Simulation summary

* tetragonal Ag2LaMg2 (I4/mmm): PET-OMat-S (machine-learned potential) incompressibility 52 GPa
* orthorhombic ordered Rb0.75K0.25I (Cmmm): r2SCAN+D3(BJ)-ATM static k value 4.8
* MoWC2 (P63/mmc): r²SCAN ab-plane electron-phonon resistivity at 300 K 42.66 μΩ cm, phonon-limited resistivity along the c axis at 300 K 37.87 μΩ cm, electron-phonon interaction constant lambda 0.462, mean free path of electrons at 300 K 5.336 nm
* L12 Pd3Ti (Pm-3m), (001)-plane biaxial strain: +2%: WC minimum optical phonon frequency ω_min at the Γ point (imaginary modes negative) 126.4 cm^-1
* tetragonal Mo2ZrN (P4/nmm): PBEsol+DMFT theoretical bandgap energy 0.00 eV
* trigonal ordered Ga0.25Al0.75N (P3m1), +0.75% uniaxial strain parallel to [0001]: GGA-PBEsol theoretical minimum direct band gap 3.203 eV [measured: Ga0.25Al0.75N (alloy, P63mc): band gap = 5.2 eV (film, doped, 295 K, photoluminescence)]
* ScInN2 (P4/nmm): GGA-PBEsol incompressibility 195 GPa
* hexagonal InGaO3 (P63/mmc), -1.5% uniaxial strain along [11-20]: r2SCAN+D4 average volume per atom 11.4 A^3/atom [measured: unstrained InGaO3 (P63/mmc): volume = 11.42 Å³/atom (diffraction)]